DFT results

[LDA] wurtzite CdTe: calculated E_gap = 0.62 eV [measured: CdTe (P63mc): band gap 1.47 eV (film, UV-Vis absorption)]
[DD-PBE0] orthorhombic MgZn3S2Se2 [Amm2]: calculated E_gap = 3.08 eV
[PBEsol] monoclinic LiAg2Ga3O6 [C2/m]: calculated E_gap = 1.21 eV
[LDA (VWN)] tetragonal ReFe2Ni [P4/mmm], under an applied pressure of 2.5 GPa: calculated E_gap = 0.00 eV
[DD-r2SCANH] orthorhombic SO2Cl2 [Fdd2], under an applied pressure of 2 GPa: calculated E_gap = 7.60 eV
[HSE06] half-Heusler ZrPtSn, uniaxially strained by +3% along [001]: calculated E_gap = 1.23 eV
[HSE06] TaNbTiSi6 [P2]: calculated E_gap = 0.00 eV
[rSCAN] cubic Ir2AlGa [Fm-3m], with the lattice vectors of Ir2ZnGa: calculated E_gap = 0.00 eV